First-principles data

When Ba6Re2N6O (R-3, #148) (ε_biax = +1.6% in the (0001) plane) is calculated with DFT (PBEsol), the volume is 21.7 Å³/atom.

When Ta3Hg (Pm-3n, #223) is calculated with PET-MAD-S 1.6 (machine-learned potential), the volume is 18.3 Å³/atom.

We ran PET-OMat-S (machine-learned potential) on PtNi8 (I4/mmm, #139) and found that its volume is 11.4 Å³/atom.

When Ti2SSeTe2 (R3m, #160) is calculated with rVV10, the volume is 24.7 Å³/atom.

We ran r2SCAN+rVV10 on C2H8INOGe (P-1, #2) (P = 4.5 GPa) and found that its volume is 9.8 Å³/atom.

When alpha-As2Te3 (C2/m, #12) is calculated with rev-vdW-DF2, the volume is 28.7 Å³/atom. Measurements on it find a volume of 28.25 Å³/atom (diffraction).

We ran DFT (PBEsol) on L21 FeNi2Ga (magnetic configuration: parallel) and found that its volume is 11.4 Å³/atom.

We ran rev-vdW-DF2 on Ni2Se3 (Cmcm, #63) and found that its volume is 20.2 Å³/atom.

When HfIr6Sn (P4/mmm, #123) is calculated with r2SCAN meta-GGA, the volume is 15.4 Å³/atom.

When Ag2AlGaSe4 (I-4, #82) (ε_biax = +1.6% in the (001) plane) is calculated with DFT (PBEsol), the volume is 24.4 Å³/atom.

We ran SevenNet-l3i5 (machine-learned potential) on IrGa (Pnma, #62) and found that its volume is 15.4 Å³/atom. Measurements on IrGa (Pm-3m) find a volume of 13.55 Å³/atom (diffraction).

We ran PET-MAD-S 1.6 (machine-learned potential) on In3AlP2Sb2 (Fmm2, #42) and found that its volume is 28.6 Å³/atom.

We ran EAM (force field) on Fe5Co2Pd (I-4m2, #119) (ε_biax = +0.5% in the (001) plane) and found that its volume is 11.9 Å³/atom.

We ran r2SCAN meta-GGA on MoCoB2 (Pnma, #62) and found that its volume is 9.1 Å³/atom.

We ran PET-OMAD-S (machine-learned potential) on Bi2S3 (P31c, #159) (ε_biax = -0.8% in the (0001) plane) and found that its volume is 24.6 Å³/atom. In the lab, unstrained Bi2S3 (Pnma) shows a volume of 24.91 Å³/atom (diffraction).

We ran MACE-MPA-0 (machine-learned potential) on Hg2Cd4S3Se3 (P3m1, #156) (P = 1 GPa) and found that its volume is 27.9 Å³/atom.